DFT results

At the r2SCAN+rVV10 level, SnO (space group Pca21) shows a bulk modulus of 20 GPa. In experiments on SnO (P4/nmm), the bulk modulus is 35 GPa (powder, energy-dispersive X-ray diffraction under pressure).
According to DFT (r2SCAN), CrSn$_6$Ge$_6$Te$_{13}$ (space group R3, No. 146) has a bulk modulus of 32 GPa.
At the r2SCAN+U level, NiZr(BO$_3$)$_2$ (space group R$\bar{3}$, No. 148) shows a bulk modulus of 171 GPa.
At the r2SCAN+rVV10 level, AgSbTe$_2$ (space group R3m, No. 160) shows a bulk modulus of 48 GPa. In the lab, AgSbTe2 (Fm-3m) shows a bulk modulus of 45 GPa.
According to DFT (r2SCAN), Rh$_3$As$_2$Se$_4$ (space group Pbca, No. 61) has a bulk modulus of 133 GPa.
At the r2SCAN+rVV10 level, BaPbS2 (space group Amm2) shows a bulk modulus of 45 GPa.
At the DFT (r2SCAN) level, Ti2AlSi3 (space group Amm2) shows a bulk modulus of 133 GPa.
According to DFT (r2SCAN), Ta2NiAl3 (space group R-3m) has a bulk modulus of 184 GPa.